DFT results

formula  symmetry  system  method  remark  result  expt.
tetragonal O4 Sn2 Ti1  P42/mbc, No. 135  -  r2SCAN0  -  static k value 47.9  -
orthorhombic Al2 S4 Sr1  Cccm, No. 66  temperature: 300, grain: 20, mass of: Sr, mass: 300.0  Boltzmann equation in r2SCAN, with Sr's mass set to 300  -  average lattice thermal conductivity at 300 K for a grain size of 20 nm (BTE, r2SCAN, atomic mass of one element modified) 2.04 W/(m K)  -
Mg2ZnTe3  Cc  -  Boltzmann equation in r2SCAN  -  ratio of largest to smallest principal lattice thermal conductivity at 300 K from the phonon Boltzmann equation at the r²SCAN level 1.12; lowest directional κ_L at 300 K (r2SCAN, phonon BTE) 10.23 W/(m K); mean relative phonon linewidth at 300 K (BTE, r2SCAN) 0.88 %; orientation-averaged phonon thermal conductivity at 300 K from r²SCAN Boltzmann transport calculations 10.72 W/(m K)  -
Mg2ZnBN3  P63/mmc  -  hybrid DFT (HSE06)  -  calculated E_gap 2.09 eV  -
monoclinic Ge1 Sc2 Te4  C2/m, No. 12  -  DFT (r2SCAN)  -  ρ 5.31 g/cm³; decomposition energy ΔE_d (compound minus competing phases) 53 meV/atom; cohesive energy 3.99 eV atom⁻¹  -
Ag2ZnSiTe4  I-4  (100) surface  r2SCAN+rVV10  perhaps lowered by a distortion  surface energy per unit area 0.47 J/m2  -
orthorhombic N3 V1 Zn2  Cmc21, No. 36  -  DD-r2SCANH with spin-orbit coupling  -  calculated E_gap 2.32 eV  N3 V1 Zn2 (alloy, P63mc): band gap = 2.15 eV (film, optical transmittance edge)
Mg2HgZn2S5  I-4m2  -  DFT (r2SCAN)  -  ρ 4.08 g/cm³; decomposition energy ΔE_d (compound minus competing phases) 35 meV/atom; cohesive energy 3.22 eV atom⁻¹  -
tetragonal Li3 Mn1 O3  P42/mnm, No. 136  -  DFT (r2SCAN)  -  modulus of rigidity (G) 39 GPa; Young's modulus 101 GPa  -
orthorhombic Co1 Fe1 Y1  Imma, No. 74  -  DFT (r2SCAN)  -  bulk modulus 105 GPa  -
NbCoGe  F-43m  -  DFT (r2SCAN)  -  net spin moment 0.00 μB/atom  -
monoclinic HfO2  -  -  HSE06, on the structure from r2SCAN, of the electrons alone, at long wavelengths  -  birefringence Δn calculated with HSE06 0.075; refractive index from the HSE06 hybrid functional 2.065  HfO2 (monoclinic, P21/c): refractive index = 2.01 (film, at 550 nm, spectroscopic ellipsometry)